We ran r²SCAN on Cs4MnGe2O7 [P-1] and found that its net spin moment is 0.36 μ_B/atom.
We ran GGA-PBE on B20 MnSi [P2_13] (-0.8% uniaxial strain along [111]) and found that its net spin moment is 0.44 μ_B/atom. Experimentally, unstrained MnSi (B20, P213) has a saturation moment per atom of 0.2 μB (spontaneous moment per Mn; helimagnetic in zero field).
When Fe3NiB4 [Cm] (+1% uniaxial strain along [100], other dimensions held) is calculated with GGA-PBE, the net spin moment is 0.21 μ_B/atom.
We ran GGA-PBE on NbTi3O8 [C222] (+3% shear strain between [100] and [010]) and found that its net spin moment is 0.04 μ_B/atom.
When CsMnAs3O9 [R3] is calculated with r²SCAN, the net spin moment is 0.00 μ_B/atom.
We ran GGA-PBE on Sr2RuNbO6 [P4/mmm] (-3% biaxial strain in the (001) plane) (remark: doubtful) and found that its net spin moment is 0.07 μ_B/atom.
When FeNbAs2Cl2 [P-6m2] (+1% biaxial strain in the (0001) plane) is calculated with GGA-PBE, the net spin moment is 0.06 μ_B/atom.
We ran GGA-PBEsol on Fe2Co3Ni3 [Pmmm] (+4.5% biaxial strain in the (001) plane) and found that its net spin moment is 1.48 μ_B/atom.
We ran GGA-PBE on Sr2FeNiO6 [P4/mmm] (+1.12% shear strain between [001] and [100]) (remark: doubtful) and found that its net spin moment is 0.38 μ_B/atom. In the lab, unstrained SrFe0.5Ni0.5O3 (alloy, Pm-3m) shows a saturation moment per atom of 0.36 μB (5 K, SQUID magnetometry).
We ran PBE+U on Cu2Fe2Nb2O9 [P-3c1] and found that its net spin moment is 0.00 μ_B/atom.
When Fe4As2O9 [P2_1/c] is calculated with PBE+U, the net spin moment is 0.00 μ_B/atom.
When a nanosheet of MnP2GeSe6 is calculated with GGA-PBE, the net spin moment is 0.50 μ_B/atom.
When NiPd [R-3m] is calculated with GGA-PBEsol, the net spin moment is 0.54 μ_B/atom.
When SbFeO3 [R3c] (-0.5% biaxial strain in the (0001) plane) is calculated with LDA+U, the net spin moment is 0.00 μ_B/atom.
We ran GGA-PBE on EuPbS2 [R-3m] (-1.5% biaxial strain in the (0001) plane) and found that its net spin moment is 1.75 μ_B/atom.
When FeCoPd [Pmm2] (on the lattice of FeCoNi) is calculated with GGA-PBEsol, the net spin moment is 1.54 μ_B/atom.
We ran GGA-PBE on MnRu3Pt2Pd2 [Pmmm] (remark: not the ground state) and found that its net spin moment is 0.16 μ_B/atom.
We ran GGA-PBEsol on perovskite-type Mn4C (remark: doubtful) and found that its net spin moment is 0.01 μ_B/atom.
When TiMoN2 [P3m1] is calculated with GGA-PBE, the net spin moment is 0.05 μ_B/atom.
When CoFePtNi9 [P4mm] is calculated with GGA-PBE, the net spin moment is 0.86 μ_B/atom.
We ran vdW-DF-cx on VNbO4 [Cmmm] (+1% biaxial strain in the (010) plane) and found that its net spin moment is 0.31 μ_B/atom.
We ran GGA-PBEsol on tetragonal SrRuO3 [I4/mcm] (-0.75% uniaxial strain along [100]) and found that its net spin moment is 0.32 μ_B/atom. As measured, unstrained SrRuO3 (orthorhombic perovskite, Pnma) has a saturation moment per atom of 0.28 μB.
We ran GGA-PBE on Sr2HfRuO6 [I4/m] (+2.25% shear strain between [110] and [001]) and found that its net spin moment is 0.20 μ_B/atom.
When Ni [Im-3m] is calculated with DFT-LDA, the net spin moment is 0.39 μ_B/atom. In experiments on Ni (bcc, Im-3m), the saturation moment per atom is 0.52 μB (film, grown on GaAs(100), thickness up to 3.5 nm).